First-principles data

Within DFT (r2SCAN), LiTa2O4(AsO4) (P1) is found to have a theoretical smallest direct gap of 3.27 eV.
silicon was studied in LAK, where its theoretical bandgap equals 1.2 eV. Experimentally, it has a band gap of 1.1 eV (diamond cubic).
sodium nickelate (I-42d) was studied in r2SCAN+U, where its maximum local magnetic moment equals 1.84 μB, its μ_0M equals 0.00 T and its ferromagnetic stabilization energy relative to the lowest competing magnetic order equals -117 meV per magnetic atom. Measurements on NaNiO2 (monoclinic Jahn-Teller distorted layered structure, C2/m) find an ordered moment of 1 μB (powder, for Ni, neutron diffraction).
HSBr (P21) was studied in r2SCAN+D4, where its V/N equals 21 Å^3/atom.
the potassium niobium molybdenum oxide KNbMoO6 (Cm) was studied in DFT (r2SCAN), where its net spin moment equals 0.0 μB per atom.
chlorine nitrate (P21) was studied in rev-vdW-DF2, where its V/N equals 17 Å^3/atom.
Within r2SCAN, static, by perturbation theory, the potassium tantalum sulfide K3TaS4 (I-43m) is found to have a static Kurtz–Perry coefficient d_KP of 8.72 pm/V and a maximum co-polarised NLO coefficient d in the static limit of 11.91 pm/V.
the bismuth gallium oxide BiGaO3 (Pc) was studied in HSE06+D3, where its theoretical bandgap equals 3.6 eV.